DFT results

formula; symmetry; case; method; result; experimental value
La2ScRh4P3; P-4m2, tetragonal; -; r2SCAN; DOS within ~0.4 eV of E_F 0.545 states/eV per atom; -
FeTa2O6; C2/m, monoclinic; -; MACE-MPA-0 (machine-learned potential); lowest zone-centre optic mode frequency (negative when imaginary) 86.97 cm⁻¹; -
AgNCO; Cmcm, orthorhombic; Ge_{O} center, 1 in 8; DD-RSH-CAM; "calculated largest gap near E_F 2.329 eV; calculated occupied-unoccupied gap 2.329 eV"; undoped AgNCO (Cmcm): optical gap 4.0 eV (optical)
LaO3; Cmcm, orthorhombic; (001) face, 4.2 Å film; r2SCAN; electron affinity 3.91 eV; -